DFT results

Compound & Space group & Theory & Remark & ΔE$_f$ [eV atom⁻¹] & measured \\
\hline
Ag$_2$As$_2$S$_3$TeSe$_2$ & Cm & GGA-PBE & - & 0.01 & - \\
MoW$_3$O$_{12}$ & P4 & RPBE & doubtful: it includes the strain energy of another functional's geometry & -1.99 & - \\
BiTe & F-43m & PBE+D3 & - & 0.23 & BiTe (P-3m1): formation enthalpy = -34 kJ/mol (298 K, EMF of concentration cells) \\
PtSe2 & Pa-3 & DFT-LDA & - & -0.26 & - \\
GaIn$_2$As$_3$ & P3m1 & GGA-PBEsol & doubtful: it includes the strain energy of another functional's geometry & -0.20 & - \\
PbSiAs$_2$ & P3m1 & PBEsol+D3(BJ)+SOC & doubtful: it includes the strain energy of another functional's geometry & 0.20 & - \\
Ga$_2$YLaO$_6$ & P4/mmm & TPSS & doubtful: it includes the strain energy of another functional's geometry & -2.65 & - \\
Na$_4$CTe$_6$O & P-62m & PBE+D3 & - & -0.16 & - \\
BiLa$_2$MgO$_6$ & R-3 & GGA-PBE & doubtful: it includes the strain energy of another functional's geometry & -2.46 & - \\
HfTa2NbC4 & P2/m & MS2 & doubtful: it includes the strain energy of another functional's geometry & -0.68 & - \\
Cd3Sn2MgO6 & P4mm & r2SCAN meta-GGA & doubtful: it includes the strain energy of another functional's geometry & -1.19 & - \\
Pb3Ge2Si & P3m1 & MS2 & doubtful: it includes the strain energy of another functional's geometry & 0.39 & - \\
Al$_7$Ag & Pmmm & MACE-MPA-0 (machine-learned potential) & - & 0.00 & - \\
ReSSe & P-3m1 & PET-MAD-S 1.6 (machine-learned potential) & doubtful: it includes the strain energy of another functional's geometry & -0.20 & - \\
Al$_2$Sc$_5$N$_7$ & C2/m & GGA-PBEsol & - & -1.79 & - \\
Ga$_6$NiGd$_4$Si$_6$ & Im-3m & PBE+U & - & -0.39 & - \\